formula; space group; system; expt.; theory; result
rhombohedral Hg1 P8 Rb16 Zn4; R-3m, #166; -; -; HSE06; "calculated band gap with SOC 1.56 eV; crystallographic density Dx 3.13 g/cm³; formation energy with respect to competing phases 17 meV per atom"
tetragonal Cl2 Sr2 Te5; P-4m2, #115; -; -; r2SCAN, from the optical spectrum; intraband plasma frequency 4.71 eV
CdI2-type IrTe2; -; -; -; vdW-DF-cx; E_f -0.2 eV atom⁻¹
monoclinic C6 Hf1 N3 Sc6 Ta2; C2/m, #12; -; -; Meep, on r2SCAN; "wire-grid polarizer extinction ratio at 248 nm 43.0 dB; wire-grid polarizer transmittance at 248 nm 43 %"
half-Heusler LuPdSb; F-43m, #216; -; -; HSE06; calculated direct gap Eg^dir 1.11 eV
orthorhombic As1 Br1 Cd2; Pmc2_1, #26; -; -; r2SCAN+rVV10; average volume per atom 30 Å³ per atom
LiMgPdAgSb2; Pmm2; -; -; r2SCAN+rVV10; "crystallographic density Dx 6.47 g/cm³; formation energy with respect to competing phases 60 meV per atom; E_coh 3.21 eV atom⁻¹; Fermi-level density of states 0.37 per eV per atom"
rutile GeO2; P4_2/mnm, #136; temperature: 300, grain: 20; GeO2 (P42/mnm): thermal conductivity 52.9 W/(m K) (film, 1100 nm, along c, 300 K, time-domain thermoreflectance); PBEsol; lattice thermal conductivity κl parallel to c at room temperature from Boltzmann transport calculations with the PBEsol functional 55.28 W m-1 K-1
ScHfIrPtSb2; R3m; -; -; r2SCAN+rVV10 with the gap of HSE06, with independent particles; "248 nm k value of the film 2.12; index of refraction of the film at 248 nm 2.91"
tetragonal ordered MgSe0.5S0.5; P-4m2, #115; temperature: 300; -; HSE06; "lattice contribution to the thermal conductivity at room temperature, maximum over all directions (Boltzmann transport, HSE06) 21.17 W m-1 K-1; average isotopically pure lattice thermal conductivity at room temperature (BTE, HSE06) 20.94 W m-1 K-1; HSE06-BTE ratio of four-phonon to total scattering for heat-conducting modes at room temperature 10.5 %; Λ at κ_cum/κL = 0.5 (HSE06 phonon BTE, 300 K) 98.1 nm; lattice thermal conductivity κa at room temperature (Boltzmann transport, HSE06 hybrid functional) 21.17 W m-1 K-1; κL along b at room temperature (BTE, HSE06) 21.17 W m-1 K-1"
monoclinic Al1 Ge3 Mo2; C2, #5; -; -; r2SCAN; compression modulus 170 GPa
tetragonal Au1 Cd2 Ga1 Te4; I-42m, #121; temperature: 600, bands: hse06, carriers: holes, doping: 19; -; perturbation theory (r2SCAN); AMSET input high-frequency relative permittivity 10.6